Calculations on Ga_Sn in ZrSnS3Se (#44) (1 of 4 replaced) with DFT (PBEsol) yield a ΔE_sub of 0.18 eV.

With hybrid DFT (HSE06), we obtain for v_Ta^0 in Hf3TaN4 (#25) (relative to the pure elements, supercell of 32 atoms) (remark: doubtful: it includes the strain energy of another functional's geometry) a ΔEf of 2.23 eV.

Calculations on N_S (next to 3 Mo) in WMoS2Te2 (#160) (1 of 8 replaced) with hybrid DFT (HSE06) (remark: doubtful) yield a total spin magnetic moment of the cell of 0.500 μB and a maximum site-projected spin moment of 0.141 μB.

Calculations on the (010) surface of NaHClBr (Cm) (6.6 Å film) with hybrid DFT (HSE06) yield an E_vac − E_CBM of 1.82 eV.

Calculations on Bi_Tc in SrTcO3 (#12) (1 of 6 replaced) with DFT (PBEsol) (remark: doubtful: two programs disagree under PBEsol) yield a total spin magnetic moment of the cell of 2 μB and a maximum site-projected spin moment of 0.881 μB.

Calculations on Li4Sr4BiSb3 (#107) with DFT (r2SCAN) yield a transverse wave speed cT in a polycrystalline solid of 2.323 km/s and a θD^el of 250.9 K.

With vdW-DF-cx, we obtain for P_O in Li3SrNb4O12 (#204) (1 of 24 replaced) a mean density of states in a window of roughly ±0.4 eV centred on EF of 0.101 states/eV per atom.

Calculations on vanadium incorporated on the Mo sublattice in γ-Na2MoO4 (1 of 4 replaced) with r2SCAN+rVV10 yield a total spin magnetic moment of the cell of 1 μB and a maximum site-projected spin moment of 0.239 μB.

Calculations on TiIr8 (I4/mmm) with DFT (LDA) yield a mean density of states in a window of roughly ±0.2 eV centred on EF of 1.020 states/eV per atom.

With DFT (r2SCAN), we obtain for Fe2GaAl (#221) a mean density of states in a window of roughly ±0.4 eV centred on EF of 1.030 states/eV per atom, a spin polarization near the Fermi level of -71.50 % and a maximum site-projected spin moment of 2.362 μB.

Calculations on N_Se (next to 1 Ag, 2 Sc and 1 Zr) in ScAgZrSe4 (#74) (1 of 32 replaced) with DFT (LDA) (remark: doubtful: it includes the strain energy of another functional's geometry) yield a ΔE_sub of 0.56 eV.

Calculations on the (0 1 0) surface of RuSbAs (#14) (12.8 Å thick film) with HISS+SOC yield an ionization potential of 5.41 eV.

With hybrid DFT (HSE06), we obtain for Ti_Sc in Sc3Ir2CoSn3 (#189) (1 of 9 replaced) a ΔE_sub of 0.47 eV.

Calculations on MgBeZnTe3 (#156) with HISS+SOC yield a computed direct band gap of 2.849 eV and a directionally averaged hole effective mass (harmonic mean) of 0.285 m0.

Calculations on v_As^0 in CaCo2As2 (#139) (cell size N_atoms = 25) with DFT (r2SCAN) yield a mean density of states in a window of roughly ±0.4 eV centred on EF of 0.538 states/eV per atom, a spin polarization near the Fermi level of -12.12 %, a total spin magnetic moment of the cell of 11.1 μB and a maximum site-projected spin moment of 1.586 μB.

Calculations on Se_As in SC16 GaAs (1 of 16 replaced) with r2SCAN+D3(BJ)-ATM (remark: doubtful: it includes the strain energy of another functional's geometry) yield a ΔE_sub of 0.19 eV.

Calculations on Ni substituting for Pd (site 1 of 2) in Pd4Al (P213) (3.12% Ni) with r2SCAN+rVV10 yield a mean density of states in a window of roughly ±0.4 eV centred on EF of 0.646 states/eV per atom.

Calculations on the (1 0 0) surface of BaRhIrSn2 (#129) (4.6 Å thick film) with DFT (r2SCAN) yield a computed energy band gap of 0.00 eV.

Calculations on a two-dimensional crystal of Sb2OSSe (#12) (layer number N = 1) with r2SCAN+D3(BJ)-ATM yield an ionization potential of 5.37 eV.

As measured, Co0.25Pt0.75 (Pm-3m) has a saturation moment per atom of 0.61 μB. Calculations on CoPt3 (#47) with PBEsol+SOC yield a magnetization M of 0.68 μB/atom.

With DFT (PBEsol), we obtain for Hf4ZnAlN2 (#187) (remark: without LO-TO splitting) a highest optical phonon frequency at Γ of 551 1/cm.

Calculations on v_Zn^0 (next to 2 Sc, 4 Y and 8 Zn) in YScZn6 (#123) (cell size N_atoms = 32) with BLYP yield a mean density of states in a window of roughly ±0.4 eV centred on EF of 0.346 states/eV per atom.

Calculations on the (1 1 0) surface of MgScRhZn (#216) (11.3 Å thick film) with MACE-MPA-0 (machine-learned potential) yield a surface energy per unit area of 1.08 J/m^2.

With BEEF-vdW, we obtain for Hf_Nb (site 1 of 2) in NbRh (#10) (1 of 12 replaced) (remark: doubtful: it includes the strain energy of another functional's geometry) a ΔE_sub of -0.69 eV.